When cubic KTaO3 (applied [110]–[001] shear of +1.2%) is calculated with PET-OMAD-S (machine-learned potential), the mean lattice thermal conductivity at 300 K is 14.51 W/(m K) and the mean lattice thermal conductivity at 300 K with a single isotope of each element is 14.60 W/(m K). As measured, unstrained KTaO3 (Pm-3m) has a thermal conductivity of 13.1 W/(m K) (300 K).
We ran PET-OMat-S+D3(BJ) (machine-learned potential) on wurtzite MgSe (P63mc) and found that its mean lattice thermal conductivity at 300 K is 15.46 W/(m K), its lattice thermal conductivity across the c axis at 300 K is 15.08 W/(m K), its lattice thermal conductivity along the c axis at 300 K is 16.24 W/(m K) and its mean lattice thermal conductivity at 300 K with a single isotope of each element is 16.51 W/(m K).
When SiSe2 (I-42d, no. 122) is calculated with PET-MAD-S 1.6 (machine-learned potential), the mean lattice thermal conductivity at 300 K is 6.774 W/(m K), the lattice thermal conductivity across the c axis at 300 K is 6.197 W/(m K), the lattice thermal conductivity along the c axis at 300 K is 7.927 W/(m K) and the mean lattice thermal conductivity at 300 K with a single isotope of each element is 7.112 W/(m K).
When alpha-BeO (uniaxial strain ∥ [0001]: -2.25%) is calculated with PET-OMAD-S (machine-learned potential), the mean lattice thermal conductivity at 300 K is 344.9 W/(m K), the lattice thermal conductivity across the c axis at 300 K is 341.3 W/(m K), the lattice thermal conductivity along the c axis at 300 K is 352.1 W/(m K) and the mean lattice thermal conductivity at 300 K with a single isotope of each element is 351.2 W/(m K). When unstrained BeO (P63mc) is measured, the thermal conductivity is 270 W/(m K) (substrate ceramic) and the thermal conductivity is 270 W/(m K) (ceramic, 323 K, 99.5% BeO). When unstrained BeO (bromellite, P63mc) is measured, the thermal conductivity is 370 W/(m K) (in the basal plane).
We ran PET-MAD-S 1.6 (machine-learned potential) on ordered AlAs0.25Sb0.75 (P-4m2, no. 115) (uniaxial strain ∥ [100]: -1%) and found that its mean lattice thermal conductivity at 300 K is 32.94 W/(m K), its lattice thermal conductivity across the c axis at 300 K is 35.03 W/(m K), its lattice thermal conductivity along the c axis at 300 K is 28.77 W/(m K) and its mean lattice thermal conductivity at 300 K with a single isotope of each element is 33.64 W/(m K).
We ran PET-OMAD-S (machine-learned potential) on Mg5ZnO6 (P-6m2, no. 187) ((11-20)-plane biaxial strain: -1%) and found that its mean lattice thermal conductivity at 300 K is 26.10 W/(m K), its lattice thermal conductivity across the c axis at 300 K is 24.20 W/(m K), its lattice thermal conductivity along the c axis at 300 K is 29.92 W/(m K) and its mean lattice thermal conductivity at 300 K with a single isotope of each element is 27.18 W/(m K).
When cubic CdSe (F-43m, no. 216) is calculated with PET-OMAD-S+D3(BJ) (machine-learned potential), the mean lattice thermal conductivity at 300 K is 7.317 W/(m K) and the mean lattice thermal conductivity at 300 K with a single isotope of each element is 7.550 W/(m K). Measurements on CdSe (P63mc) find a thermal conductivity of 7.2 W/(m K) (polycrystal, 295 K, less the electrons' part, laser flash).
When GaAl6BN8 (P-4m2, no. 115) ((001)-plane biaxial strain: +1%) is calculated with PET-OMat-S (machine-learned potential), the mean lattice thermal conductivity at 300 K is 47.35 W/(m K), the lattice thermal conductivity across the c axis at 300 K is 47.85 W/(m K), the lattice thermal conductivity along the c axis at 300 K is 46.33 W/(m K) and the mean lattice thermal conductivity at 300 K with a single isotope of each element is 48.40 W/(m K).
We ran PET-OMat-S+D3(BJ) (machine-learned potential) on TaMnCoAl (F-43m, no. 216) (under 4.5 GPa pressure) and found that its mean lattice thermal conductivity at 300 K is 33.73 W/(m K) and its mean lattice thermal conductivity at 300 K with a single isotope of each element is 33.73 W/(m K).
We ran PET-OMat-S (machine-learned potential) on SrPbMo2O8 (I-4, no. 82) and found that its mean lattice thermal conductivity at 300 K is 1.063 W/(m K), its lattice thermal conductivity across the c axis at 300 K is 1.106 W/(m K), its lattice thermal conductivity along the c axis at 300 K is 0.977 W/(m K) and its mean lattice thermal conductivity at 300 K with a single isotope of each element is 1.067 W/(m K).
When monoclinic HfO2 (uniaxial strain ∥ [100]: -1.2%) is calculated with PET-MAD-S 1.6 (machine-learned potential), the mean lattice thermal conductivity at 300 K is 12.79 W/(m K) and the mean lattice thermal conductivity at 300 K with a single isotope of each element is 12.84 W/(m K). When unstrained HfO2 (monoclinic, P21/c) is measured, the thermal conductivity is 1.14 W/(m K).
We ran r²SCAN on rock-salt ZnO (Fm-3m) (+0.75% uniaxial strain along [001]) and found that its mean lattice thermal conductivity at 300 K is 10.66 W/(m K), its lattice thermal conductivity across the c axis at 300 K is 11.26 W/(m K), its lattice thermal conductivity along the c axis at 300 K is 9.446 W/(m K) and its mean lattice thermal conductivity at 300 K with a single isotope of each element is 10.80 W/(m K). When unstrained ZnO (P63mc) is measured, the thermal conductivity is 54 W/(m K) (single crystal, along c, 300 K). When unstrained ZnO (wurtzite, P63mc) is measured, the thermal conductivity is 0.54 W/(cm K) (300 K) and the thermal conductivity is 60 W/(m K) (in the basal plane).
When SrSO4 (I41/amd, no. 141) is calculated with PET-OMat-S (machine-learned potential), the mean lattice thermal conductivity at 300 K is 4.596 W/(m K), the lattice thermal conductivity across the c axis at 300 K is 3.122 W/(m K), the lattice thermal conductivity along the c axis at 300 K is 7.543 W/(m K) and the mean lattice thermal conductivity at 300 K with a single isotope of each element is 4.711 W/(m K). Experimentally, SrSO4 (celestite, Pnma) has a thermal conductivity of 1.88 W/(m K) (single crystal, 273 K, crystal orientation unknown).
When CdTe (uniaxial strain ∥ [110]: +4.5%) is calculated with GGA-PBEsol (remark: doubtful), the mean lattice thermal conductivity at 300 K is 5.959 W/(m K) and the mean lattice thermal conductivity at 300 K with a single isotope of each element is 6.080 W/(m K). Experimentally, unstrained CdTe (zincblende, F-43m) has a thermal conductivity of 0.06 W/(cm K).
When 1T-HfSe2 is calculated with PET-OMat-S+D3(BJ) (machine-learned potential), the mean lattice thermal conductivity at 300 K is 6.863 W/(m K), the lattice thermal conductivity across the c axis at 300 K is 9.303 W/(m K), the lattice thermal conductivity along the c axis at 300 K is 1.984 W/(m K) and the mean lattice thermal conductivity at 300 K with a single isotope of each element is 6.941 W/(m K).
We ran GGA-PBEsol on MgCN2 (R-3m, no. 166) (uniaxial strain ∥ [0001]: +2%) (remark: doubtful) and found that its mean lattice thermal conductivity at 300 K is 24.27 W/(m K), its lattice thermal conductivity along the c axis at 300 K is 29.40 W/(m K) and its mean lattice thermal conductivity at 300 K with a single isotope of each element is 25.13 W/(m K).
We ran r²SCAN on stannite Cu2CdSnSe4 (remark: doubtful) and found that its mean lattice thermal conductivity at 300 K is 5.433 W/(m K), its lattice thermal conductivity across the c axis at 300 K is 5.638 W/(m K), its lattice thermal conductivity along the c axis at 300 K is 5.024 W/(m K) and its mean lattice thermal conductivity at 300 K with a single isotope of each element is 5.484 W/(m K). Measurements on Cu2CdSnSe4 (I-42m) find a thermal conductivity of 1.01 W/(m K) and a thermal conductivity of 1.01 W/(m K) (stannite, 298 K).
When Al2BP2As (P3m1, no. 156) ((10-10)-plane biaxial strain: -1%) is calculated with PET-MAD-S 1.6+D3(BJ) (machine-learned potential), the mean lattice thermal conductivity at 300 K is 61.73 W/(m K), the lattice thermal conductivity across the c axis at 300 K is 66.19 W/(m K), the lattice thermal conductivity along the c axis at 300 K is 52.81 W/(m K) and the mean lattice thermal conductivity at 300 K with a single isotope of each element is 62.16 W/(m K).
We ran PET-OMat-S (machine-learned potential) on SrTa2O6 (C2/m, no. 12) and found that its mean lattice thermal conductivity at 300 K is 6.001 W/(m K) and its mean lattice thermal conductivity at 300 K with a single isotope of each element is 6.010 W/(m K).
We ran r²SCAN on KLiZnTe2 (I-4m2, no. 119) and found that its mean lattice thermal conductivity at 300 K is 1.201 W/(m K), its lattice thermal conductivity across the c axis at 300 K is 1.496 W/(m K), its lattice thermal conductivity along the c axis at 300 K is 0.612 W/(m K) and its mean lattice thermal conductivity at 300 K with a single isotope of each element is 1.238 W/(m K).
When InS (Pnnm, no. 58) is calculated with PET-OMAD-S (machine-learned potential), the mean lattice thermal conductivity at 300 K is 3.927 W/(m K) and the mean lattice thermal conductivity at 300 K with a single isotope of each element is 3.935 W/(m K).
When B4 MgS is calculated with r²SCAN, the mean lattice thermal conductivity at 300 K is 40.09 W/(m K), the lattice thermal conductivity across the c axis at 300 K is 39.72 W/(m K), the lattice thermal conductivity along the c axis at 300 K is 40.84 W/(m K) and the mean lattice thermal conductivity at 300 K with a single isotope of each element is 42.52 W/(m K).
When ordered Mg0.75Cd0.25S (P-43m, no. 215) (uniaxial strain ∥ [001]: -0.75%) is calculated with PET-OMAD-S (machine-learned potential), the mean lattice thermal conductivity at 300 K is 8.389 W/(m K), the lattice thermal conductivity across the c axis at 300 K is 8.361 W/(m K), the lattice thermal conductivity along the c axis at 300 K is 8.445 W/(m K) and the mean lattice thermal conductivity at 300 K with a single isotope of each element is 8.609 W/(m K).
We ran PET-MAD-S 1.6+D3(BJ) (machine-learned potential) on 1T-SnSe2 (P-3m1, no. 164) and found that its mean lattice thermal conductivity at 300 K is 5.404 W/(m K), its lattice thermal conductivity across the c axis at 300 K is 7.552 W/(m K), its lattice thermal conductivity along the c axis at 300 K is 1.107 W/(m K) and its mean lattice thermal conductivity at 300 K with a single isotope of each element is 5.495 W/(m K). Experimentally, it has a thermal conductivity of 6.9 W/(m K) (single crystal, in the basal plane, 300 K, laser flash) and a thermal conductivity of 0.9 W/(m K) (single crystal, along c, 300 K, laser flash).